Formula & Symmetry & Case & Theory & Volume per atom [Å³/atom] & measured \\
\hline
DyOF & R-3m & - & GGA-PBEsol & 13 & - \\
CaGe4O4 & I41/amd & - & HSE & 23 & - \\
Ba2FeF6 & I4/mmm & spins ferromagnetic & GGA-PBEsol & 15 & - \\
InGa6Sb7 & R3 & - & r²SCAN & 30 & - \\
SrN6 & Fddd & - & PET-OMat-S (machine-learned potential) & 16 & - \\
magnesium orthogermanate (Mg2GeO4) & I-42d & - & PET-MAD-S 1.6 (machine-learned potential) & 12 & Mg2GeO4 (Fd-3m): volume 10.01 Å³/atom (diffraction) \\
Ti3HfO & Pm-3m & - & DFT-LDA & 14 & - \\
CsCl-type lead monoselenide & - & - & SevenNet-l3i5 (machine-learned potential) & 27 & PbSe (Fm-3m): volume 28.67 Å³/atom (298 K, diffraction) \\
RuSb4 & C2221 & - & GGA-PBEsol & 25 & - \\
RhCu2Al4 & Cmmm & - & HSE & 14 & - \\
epsilon-dititanium nitride & - & -1.5% uniaxial strain along [001] & AM05 & 12 & unstrained Ti2N (P42/mnm): volume 12.37 Å³/atom (diffraction) \\
Zn3Sn2Se5 & I4/mmm & - & GGA-PBEsol & 22 & - \\